Calculated properties

Calculations on W substituting for Nb in rhombohedral ZrNbC$_2$ [R-3m] (1 of 7 replaced) with MACE-MPA-0 (machine-learned potential) yield a substitutional energy of 1.1 eV.

Calculations on a (10-10) slab of hexagonal BaMg$_2$ [P6$_3$/mmc] (17.0-Å-thick slab) with DFT-PBEsol yield a vacuum work function of 2.5 eV.

As measured, Mg (hcp, P63/mmc) has a work function of 3.84 eV ((0001) face). With DFT (LDA), we obtain for a (0001) slab of rhombohedral magnesium metal (Mg) [R-3m] (5.2-Å-thick slab) a vacuum work function of 3.9 eV.

Calculations on the (001) surface of diamond-cubic Ge [Fd-3m] (15.6 Å film, hydrogen-capped) with DFT-PBEsol yield a centre-to-centre vertical distance between the film's highest and lowest atoms other than hydrogen of 14.11 angstrom and a shortest distance between non-H atoms of 2.442 angstrom.

Calculations on the (100) surface of Ga3As2P [I-4m2] (4.0 Å film) with r2SCAN+rVV10 yield a conduction band minimum below the vacuum level of 3.6 eV.

Calculations on rhombohedral NaBiSe$_2$ [R3m] with r2SCAN+D3(BJ) yield a calculated energy gap of 1.5 eV.

Calculations on a (010) slab of orthorhombic V$_2$HfTa$_2$C$_5$ [Immm] (6.6-Å-thick slab) with DFT-PBE yield a density of states N(E) averaged over approximately E$_F$ ± 0.2 eV of 0.321 states/eV per atom.

With DFT-PBE, we obtain for PbSiC2 [P63mc] an E$_{form}$ of 0.8 eV atom⁻¹.

Calculations on a neutral vacancy on the As sublattice in monoclinic Ca$_2$Mg$_4$AsN$_3$ [Cm] (50-atom host supercell) with PBE+D3(BJ) (remark: doubtful: the moment doesn't fit the electron count, so bands are partly filled on this k-mesh) yield a calculated largest E$_g$ near the Fermi energy of 0.531 eV and a calculated energy gap between occupied and unoccupied states of 0.000 eV.

With DFT-PBE, we obtain for a (11-20) slab of rhombohedral ordered CdS$_{0.5}$Se$_{0.5}$ [R3m] (6.3-Å-thick slab) a conduction band minimum below the vacuum level of 4.1 eV.

With r2SCAN+D3(BJ), we obtain for Zn on a lattice site (site 1 of 2) in 4H-copper [P6$_3$/mmc] (dopant: Zn, 25%) a density of states N(E) averaged over approximately E$_F$ ± 0.4 eV of 0.262 states/eV per atom.

With rev-vdW-DF2, we obtain for a sheet of 2H-WTe2 [P63/mmc] (1 layer) a calculated minimum vertical band gap of 1.110 eV.

Calculations on a (110) slab of cubic LiMgPtSn [F-43m] (9.1-Å-thick slab) with DFT-PBEsol yield a vacuum work function of 3.7 eV.

With DFT (LDA), we obtain for a 2D form of trigonal ordered InSe$_{0.5}$S$_{0.5}$ [P-3m1] (1 monolayer) an E$_{form}$ of -0.5 eV atom⁻¹.

Calculations on trigonal Au$_3$CuBi$_2$In$_2$Sn [P3m1] with PET-OMAD-S (machine-learned potential) yield an E$_{form}$ of 0.0 eV atom⁻¹.

With r2SCAN+rVV10, we obtain for a (001) slab of monteponite (cadmium(II) oxide) (9.4-Å-thick slab) a conduction band minimum below the vacuum level of 4.7 eV.

In experiments on TiO2 (phase not stated), the ionisation energy is 7.3 eV. Calculations on a (100) slab of titania-B (5.8-Å-thick slab) with vdW-DF-cx (remark: doubtful: a label or description may not fit the structure that was computed) yield a valence band maximum below the vacuum level of 5.9 eV.

Calculations on a (010) slab of orthorhombic ordered Sn$_{0.25}$Si$_{0.75}$ [Fmm2] (4.8-Å-thick slab passivated with hydrogen) with DFT-r2SCAN yield a centre-to-centre vertical distance between the film's highest and lowest atoms other than hydrogen of 3.506 angstrom and a shortest distance between non-H atoms of 2.363 angstrom.

With DFT-PBEsol, we obtain for TaMo [Cmmm] a density of states N(E) averaged over approximately E$_F$ ± 0.2 eV of 0.673 states/eV per atom and an avg. Fermi velocity v$_F$ of 6.871 10⁵ m/s.

Calculations on a (11-20) slab of trigonal NiCuAl [P3m1] (5.3-Å-thick slab) with DFT-PBE (remark: doubtful: it includes the strain energy of another functional's geometry) yield a surface energy of 1.7 J/m2.

With SevenNet-l3i5 (machine-learned potential), we obtain for cubic perovskite CsHgF$_3$ a B$_0$ of 48 GPa.

Calculations on monoclinic PdTaNbSe$_6$ [Cm] with rVV10 yield a density of states N(E) averaged over approximately E$_F$ ± 0.2 eV of 0.166 states/eV per atom.

With DFT-PBEsol, we obtain for monoclinic ordered Ge$_{0.5}$Si$_{0.5}$O$_2$ [C2] a calculated minimum vertical band gap of 4.378 eV.

With DFT-PBEsol, we obtain for a (001) slab of cubic NbAl$_{12}$ [Im-3] (11.4-Å-thick slab) a surface energy of 1.2 J/m2.